Simulation summary

DFT-PBEsol gives Cr2Ru in Fd-3m (at 3 GPa) a density of states N(E) averaged over approximately EF ± 0.2 eV of 0.753 states/eV per atom.

MACE-MPA-0 (machine-learned potential) gives Mg3Nb6O11 in P-3m1 ((0001) biaxial strain, ε = -0.75%) a volume of 12.2 Å³/atom. In experiments on unstrained Mg3Nb6O11 (P-3m1), the volume is 11.80 Å³/atom (diffraction).

HSE06+D3 predicts that C6H5BrN2 in P-1 (at 2 gigapascals) has a calculated band gap of 3.05 eV.

SevenNet-0+D3(BJ) (machine-learned potential) gives CH8N4O4Te in P-1 ((100) biaxial strain, ε = -2%) a ΔE vs. the undeformed cell of 0.529 meV per atom and a half-trace of the in-plane stress tensor (compression negative) of -0.468 GPa.

DFT (r2SCAN) gives ordered Ge1.5Si1.5N4 in C2 a volume of 10.4 Å³/atom.

MACE-MPA-0 (machine-learned potential) gives Mn2Sn in P-62m an elastic constant C44 of 37.41 GPa, a Hill-averaged Poisson ratio of 0.322, an aggregate compressional wave velocity VP of 4.102 km/s, an aggregate shear-wave velocity VS of 2.103 km/s and a θD from elastic constants of 275.3 K.

rigid-ion Morse (force field) gives Ba3CaGe2O8 in P-3m1 an elastic constant C44 of 31.36 GPa, a Hill-averaged Poisson ratio of 0.263, an aggregate compressional wave velocity VP of 4.817 km/s, an aggregate shear-wave velocity VS of 2.733 km/s and a θD from elastic constants of 355.9 K.

hybrid DFT (HSE06) predicts that Ti2Co3Al in P4/mmm (remark: doubtful) has a calculated band gap of 0.00 eV.